Calculated properties

[DFT-PBEsol] AgAuPdY in F222, orthorhombic: lattice constant a = 5.871 Å, lattice constant b = 5.879 Å, lattice constant c = 8.423 Å, density = 11.43 g/cm³, mean distance to the nearest neighbour = 2.936 Å, mean distance from Pd to its 12 nearest neighbours = 2.951 Å
[DFT (r2SCAN)] PbSbO2I in Cmcm, orthorhombic: lattice constant a = 5.802 Å, lattice constant b = 13.76 Å, lattice constant c = 5.566 Å, density = 7.293 g/cm³, mean distance to the nearest neighbour = 2.463 Å, mean distance from Sb to its 4 nearest neighbours = 2.121 Å
[hybrid DFT (HSE06)] lithium metaniobate (LiNbO3) in P4mm, tetragonal: calculated band gap = 3.4 eV [experiment: LiNbO3 (R3c): optical gap = 3.8 eV (single crystal, onset of fundamental absorption, approximate)]
[DFT (r2SCAN)] Co2LiSi in Fm-3m, cubic, on the lattice of LiRh2Si: mean distance to the nearest neighbour = 2.487 Å, mean distance from the Co site to its 8 nearest neighbours = 2.487 Å
[DFT (r2SCAN)] InKCs2Br2Cl2 in P2/m, monoclinic: volume = 40 Å³/atom
[SevenNet-0 (machine-learned potential)] CsLiHfF6 in P312: lowest optical phonon at the zone centre (negative if imaginary) = 43.95 cm⁻¹
[hybrid DFT (HSE06)] RbCs3Te2 in P-4m2, tetragonal: calculated band gap = 2.5 eV
[DFT (r2SCAN)] Al3AsSb2 in P3m1, trigonal: lattice constant a = 4.256 Å, lattice constant c = 10.43 Å, density = 4.054 g/cm³, mean distance to the nearest neighbour = 2.567 Å, shortest distance from As to its first shell of neighbours = 2.467 Å, longest distance from As to its first shell of neighbours = 2.561 Å
[r2SCAN+SOC] nickel monotelluride (NiTe) in Cmcm, orthorhombic: volume = 20 Å³/atom [experiment: NiTe (P63/mmc): volume = 18.45 Å³/atom (diffraction)]
[DFT-PBEsol] wurtzite gallium monophosphide, +3.6% biaxial strain in the (10-10) plane: energy relative to the unstrained cell = 27.17 meV/atom, mean in-plane stress, positive in tension = 5.948 GPa
[optB88-vdW] AuAgIn2Ba2Se2Te4 in Amm2, orthorhombic (remark: doubtful: it includes the strain energy of another functional's geometry): formation energy = -0.7 eV/atom
[MS-PBEl] tungsten mononitride (WN) in P6_3/mmc, hexagonal: density of states within about 0.2 eV of the Fermi level = 0.387 states/eV per atom, mean Fermi velocity = 8.231 10⁵ m/s
[r2SCAN-L] cubic FeBaO3: magnetic moment = 0.7 μB/atom [experiment: saturation moment per atom = 0.7 μB (cubic perovskite, powder, in a saturating field, magnetisation)]
[SevenNet-0+D3(BJ) (machine-learned potential)] ZrTeHCl in R3m, rhombohedral: elastic constant C44 = 7.33 GPa, Poisson's ratio (Hill average) = 0.334
[SOGGA] MgPt2Co in C2/m: density of states within about 0.4 eV of the Fermi level = 0.894 states/eV per atom, spin polarisation near the Fermi level = -51.00 %, largest spin moment on one atom = 1.778 μB
[EV93] CsSnCO3F in P-6m2: calculated smallest direct gap = 3.237 eV
[MACE-MPA-0 (machine-learned potential)] BiInTe2 in R3m, rhombohedral: elastic constant C44 = 12.24 GPa, Poisson's ratio (Hill average) = 0.296, longitudinal speed of sound in a polycrystal = 2.496 km/s, transverse speed of sound in a polycrystal = 1.343 km/s, elastic Debye temperature = 135.5 K
[r2SCAN+D3(BJ)-ATM] GaCdAgSe3 in Cm, monoclinic (remark: doubtful): hole mass (harmonic mean over directions) = 0.802 m_e
[DFT (r2SCAN)] Ge2Si3C2 in R3m, rhombohedral, at 4 GPa: volume = 14 Å³/atom
[PET-OMAD-S (machine-learned potential)] zinc-blende tin monocarbide: bulk modulus = 128 GPa
[DFT (r2SCAN)] ZnSr2O2Cl2 in C2/m, monoclinic: volume = 20 Å³/atom
[EAM (force field)] CuAg2Mo2 in I4mm, tetragonal, +2.4% uniaxial strain along [001] (remark: doubtful: it relaxed to a cell whose proportions differ from the given one's by over 8%; without LO-TO splitting): highest zone-center phonon = 200 cm-1
[DFT (r2SCAN)] Bi2Cs2O5 in P1, triclinic, -2.25% uniaxial strain along [100], other dimensions held (remark: doubtful: this method may have relaxed the cell to another structure than the given one): lowest optical phonon at the zone centre (negative if imaginary) = 50.37 cm⁻¹, mean electronic relative permittivity = 3.671
[PET-OMAD-S (machine-learned potential)] GeSiO4 in C222_1, orthorhombic: elastic Debye temperature = 398.2 K
[WC] RbKPb2S3 in Cm: volume = 33 Å³/atom
[r2SCAN+rVV10] CuCo2Ni3 in P-3m1, trigonal, on the lattice of Ti3Co2Cu: magnetic moment = 1.0 μB/atom
[HISS] TiHf2S4Se2 in P3m1, trigonal: calculated smallest direct gap = 1.382 eV
[DFT (r2SCAN)] Al5GaP5As in Cm, monoclinic, at 2 GPa: static dielectric constant = 10
[DFT (r2SCAN)] AgTeO in P1, triclinic, -3% biaxial strain in the (001) plane: lowest optical phonon at the zone centre (negative if imaginary) = 25.36 cm⁻¹, mean electronic relative permittivity = 8.573, long-wavelength refractive index (mean over directions) = 2.928
[PET-OMat-S (machine-learned potential)] Pb5C4Ge in I-4m2, +0.5% biaxial strain in the (001) plane: lowest optical phonon at the zone centre (negative if imaginary) = 35.95 cm⁻¹
[vdW-DF-C09] Pt9TiHf2 in P-3m1, trigonal (remark: doubtful: it includes the strain energy of another functional's geometry): energy of mixing from TiPt3 and HfPt3 in the Pm-3m structure = 4.739 meV/atom
[Stillinger-Weber (force field)] CdHg2Zn2Te5 in Imm2: bulk modulus = 47 GPa